First-principles data

Formula	Symmetry	System	experiment	Functional	Remark	Result
cristobalite-like GeSe2	I-42d	-0.8% uniaxial strain along [100]	-	DFT-HSE06	doubtful: it includes the strain energy of another functional's geometry	E_strain 0.967 meV atom⁻¹
orthorhombic HfZrTi2NbN5	Imm2, orthorhombic	uniaxial [010] strain of +2%	-	DFT-r2SCAN	-	cell volume per atom 10.9 Å³/atom
trigonal MnNiSeTe	P3m1, trigonal	with the lattice vectors of MnZnSeTe	-	DFT (LDA)	doubtful	net magnetization 0.80 Bohr magnetons per atom
orthorhombic GeSi2	Imm2, orthorhombic	pressurized to 0.5 GPa	-	Tersoff (force field)	without LO-TO splitting	highest-frequency Γ mode without LO–TO splitting 518 1/cm
hexagonal HfRhGe	P-62m, hexagonal	-3% isotropic strain within the (10-10) plane	-	DFT-r2SCAN	-	density of states N(E) averaged over approximately E_F ± 0.2 eV 0.617 states/eV per atom; E_strain 28.87 meV atom⁻¹; mean in-plane normal stress in the tension-positive convention -9.676 GPa
C	Fd-3m	-3% uniaxial strain along [001]	-	vdW-DF-cx	-	wavenumber of the lowest-lying optical phonon at the Brillouin zone centre (negative if imaginary) 1330 1/cm
FeSi-type manganese silicide	-	-1.5% isotropic strain within the (001) plane	unstrained MnSi (P213): saturation moment per atom = 0.2 μB (below Curie temperature)	DFT-PBEsol	-	net magnetization 0.46 Bohr magnetons per atom
aluminium antimonide (AlSb)	-	ε = +1% along [111], all other strain components zero	AlSb (F-43m): smallest direct gap = 2.22 eV (single crystal, 300 K, p-type, electroreflectance)	GW (G₀W₀@PBE)	-	theoretical smallest direct gap 2.163 eV
rhombohedral Zr3Sn3N8	R3, rhombohedral	-	-	revTPSS	-	CBM effective mass 0.27 m0
Hf3SnS8	-	two-dimensional structure	-	DFT-PBE	doubtful: the gap is so narrow that the bands may be crossed or inverted	theoretical energy band gap 0.13 eV
SnGePCl	-	two-dimensional structure	-	DFT-PBEsol	doubtful	hole effective mass m_h* harmonically averaged over directions 0.485 m0
ZrPtSe4	P2/m	+1.12% shear strain between [001] and [010]	-	PBE+D3(BJ)	-	mean nearest-neighbour (NN) spacing 2.583 Å; shortest center-to-vertex distance in the Zr coordination polyhedron 2.663 Å; longest center-to-vertex distance in the Zr coordination polyhedron 2.687 Å
bronze-phase titanium(IV) oxide	-	uniaxial [010] strain of +2.4%	unstrained TiO2 (anatase, I41/amd): smallest direct gap = 3.5 eV	DFT-PBEsol	-	theoretical smallest direct gap 2.834 eV
In2SeS	-	two-dimensional structure	-	DFT-r2SCAN	-	CBM effective mass 0.23 m0
2H-tungsten(IV) selenide	-	+3.6% isotropic strain within the (0001) plane	unstrained WSe2 (P63/mmc): highest zone-centre phonon = 310 cm⁻¹ (resonant Raman scattering)	GFN1-xTB (tight binding)	without LO-TO splitting	highest-frequency Γ mode without LO–TO splitting 296 1/cm
TiV2NbO8	Pm	-	-	DFT-HSE06	-	net magnetization 0.25 Bohr magnetons per atom
Fe2SSe	-	sheet, -1.5% uniaxial strain along a shortest lattice vector	-	DFT-PBEsol	doubtful	E_strain 0.716 meV atom⁻¹
beta-YPS	C2/m, monoclinic	uniaxial [001] strain of +1.6%	-	DFT-PBEsol	-	theoretical smallest direct gap 4.787 eV
orthorhombic Pb3Ge5	Pmm2, orthorhombic	-	-	DFT-r2SCAN	-	density of states N(E) averaged over approximately E_F ± 0.2 eV 0.166 states/eV per atom
Mg4Ir10CoNiB4	P4/m	-	-	DFT (LDA)	-	theoretical energy band gap 0.00 eV
WSSe	Cm	-	-	PBE+D3(BJ)	doubtful	CBM effective mass 0.48 m0
zinc-blende ZnS	F-43m	-0.8% uniaxial strain along [001]	unstrained ZnS (zinc blende, F-43m): band gap = 3.68 eV (direct, bulk)	SCAN	-	theoretical energy band gap 2.48 eV
CrSBr	-	sheet	-	MS2	-	theoretical energy band gap 1.55 eV
orthorhombic PtNiGeSi	Pmn2_1, orthorhombic	+2.25% isotropic strain within the (100) plane	-	DFT-r2SCAN	-	N(E_F) 0.282 states/eV per atom